When BiNiO2F (space group No. 9) is calculated with HSE06, the calculated min. direct gap is 3.66 eV.

When NaFeAlH6 (space group No. 149) is calculated with HSE06, the calculated min. direct gap is 3.51 eV.

We ran HSE06 on AlSi3C3N (space group P3m1) and found that its calculated min. direct gap is 4.29 eV.

We ran HSE06 on Sb2B4O5F8 (space group P1) and found that its calculated min. direct gap is 6.65 eV.

We ran HSE06 on ScZr2N3I2 (space group R3m) and found that its calculated min. direct gap is 2.65 eV and its calculated band-gap energy (incl. SOC) is 1.12 eV.

When GaAlBN3 (space group No. 4) is calculated with r2SCAN, the calculated min. direct gap is 3.54 eV.

We ran r2SCAN+U+rVV10 on LaFeSnO5 (space group No. 14) and found that its calculated min. direct gap is 3.37 eV.

We ran r2SCAN on AgCuAl2S4 (space group No. 82) and found that its calculated min. direct gap is 2.18 eV.

We ran HSE06 on BiZn2Mn2GaTe4 (space group No. 160) and found that its calculated min. direct gap is 0.72 eV.

We ran HSE06 on ScNiAs (space group No. 216) and found that its calculated min. direct gap is 1.63 eV.

We ran r2SCAN+rVV10 on Sc3InSe6 (space group No. 12) and found that its calculated min. direct gap is 0.98 eV.

When Sr21Bi8Br18 (space group No. 225) is calculated with HSEsol, the calculated min. direct gap is 1.83 eV, the D_calc is 4.38 g/cm3 and the energy above the lowest-energy combination of other phases is 29 meV atom⁻¹.

When TeO (space group No. 19) is calculated with r2SCAN+rVV10, the calculated min. direct gap is 1.02 eV.

When Ag5H2F12 (space group No. 14) is calculated with HSE06, the calculated min. direct gap is 2.45 eV.

When CaNiScO4 (space group No. 14) is calculated with r2SCAN+U, the calculated min. direct gap is 1.01 eV.

When GaVO3 (space group P63/mmc) is calculated with HSE06, the calculated min. direct gap is 2.89 eV and the D_calc is 5.42 g/cm3.

When La4Y2O9 (space group No. 12) is calculated with HSE06, the calculated min. direct gap is 5.19 eV and the calculated band-gap energy (incl. SOC) is 4.95 eV.

We ran HSE06 on α-CsHF2 and found that its calculated min. direct gap is 8.62 eV.

When RuWO4N (space group P-1) is calculated with r2SCAN+rVV10, the calculated min. direct gap is 0.36 eV.

We ran HSE06 on Ca2FeNbO6 (space group No. 15) and found that its calculated min. direct gap is 2.94 eV.

When KAl23O34 (space group No. 38) is calculated with HSE06, the calculated min. direct gap is 4.08 eV, the D_calc is 3.41 g/cm3 and the energy above the lowest-energy combination of other phases is 63 meV atom⁻¹.

We ran r2SCAN on NiAl2ZrN4 (space group No. 160) and found that its calculated min. direct gap is 1.41 eV.

We ran HSE06 on Rb2PtCr2Se4 (space group No. 69) and found that its calculated min. direct gap is 1.87 eV.

When Si3O5NH (space group No. 42) is calculated with r2SCAN+rVV10, the calculated min. direct gap is 5.53 eV.

We ran HSE06 on MnHfF6 (space group No. 225) and found that its calculated min. direct gap is 6.16 eV.

We ran HSE06 on NaAgSn2F10·2H2O (space group No. 1) and found that its calculated min. direct gap is 4.19 eV and its calculated band-gap energy (incl. SOC) is 3.97 eV.

We ran r2SCAN+U on Lu2NiO4 (space group No. 4) and found that its calculated min. direct gap is 3.59 eV.

We ran HSE06 on SiO2 (space group Ibam) and found that its calculated min. direct gap is 7.82 eV. In the lab, SiO2 (P42/mnm) shows an optical gap of 8.75 eV (single crystal, 290 K, optical absorption threshold).

We ran HSE06 on Cd2Zn5Fe2S10 (space group No. 4) and found that its calculated min. direct gap is 1.39 eV.